Calculated properties

According to r2SCAN meta-GGA, Ga₆Ni₂Co [P3̄m1, #164] has an ω_p of 5.92 eV, an RMS Fermi velocity of 6.48 ×10⁵ m/s, a ρλ of 9.75 ×10⁻¹⁶ Ω m², a smallest principal plasma frequency of 5.74 eV, a Drude plasma energy (maximum over directions) of 6.00 eV and a ρλ product along the best axis of 9.43 ×10⁻¹⁶ Ω m².
At the r2SCAN+rVV10 level, BaTl₂I₄ [Cmmm, #65] shows an effective mass of electrons of 0.32 m₀.
At the r2SCAN shifted to the HSE06 gap level, MgCu₂SiSe₂S₂ [Fmm2, #42] shows a long-wavelength refractive index of 2.49, a high-frequency dielectric constant of 6.20, a real refractive index (589 nm) of 2.66, an optical anisotropy Δn in the long-wavelength limit of 0.107, an optical birefringence at 589 nm of 0.136 and a direct optical absorption onset E_onset at 1 μm⁻¹ of 2.51 eV.
At the r2SCAN+rVV10 level, ordered Cs₀.₇₅K₀.₂₅Se [Immm, #71] shows a calculated direct band gap of 1.21 eV.
According to r2SCAN meta-GGA, InAuLa₄ [P2₁/m, #11] has a reflectance (λ = 450 nm) of 57 %, a reflectance (λ = 550 nm) of 63 %, a reflectance (λ = 633 nm) of 64 % and a reflectance (λ = 650 nm) of 64 %.
According to r2SCAN meta-GGA, CuNiZrHf [Amm2, #38] has a Zr magnetic moment of 0.13 μ_B, a Ni magnetic moment of 0.08 μ_B and a Cu magnetic moment of 0.03 μ_B.
At the HSE06 hybrid DFT level, MgCa₂I₆ [P3̄1m, #162] shows a calculated direct band gap of 4.42 eV, a calculated band gap including spin-orbit coupling of 4.03 eV and a calculated E_g^dir (with SOC) of 4.10 eV.
At the HSE06 hybrid DFT level, V₃K₂O₈ [P4bm, #100] shows a calculated direct band gap of 2.98 eV. In experiments on it, the optical gap is 0.5 eV (in the basal plane, ab-plane reflectance with Kramers-Kronig analysis).
At the r2SCAN meta-GGA level, W₅Ta₂Ti [I4/mmm, #139] shows an E_f of -0.05 eV/atom.
According to r2SCAN meta-GGA, Ni₄HoAs₂ [P4₂/mnm, #136] has a N_5d(E_F) of Ho in states/(eV·Ho atom) of 0.49, a N_3d(E_F) of Ni in states/(eV·Ni atom) of 0.86, a N_4s(E_F) of As in states/(eV·As atom) of 0.021 and a N_4p(E_F) of As in states/(eV·As atom) of 0.36.
According to r2SCAN+rVV10, CdPuNa₂Sb₂ [Pmc2₁, #26] has a Pu magnetic moment of 5.41 μ_B.
At the r2SCAN+U level, Fe₂MgYO₆ [P1, #1] shows an electron effective mass in a direction tilted 4 degrees from the c axis of 0.74 m₀, an electron effective mass at 6° from [110] of 1.3 m₀ and an electron effective mass at 8° from [11̄0] of 3.2 m₀.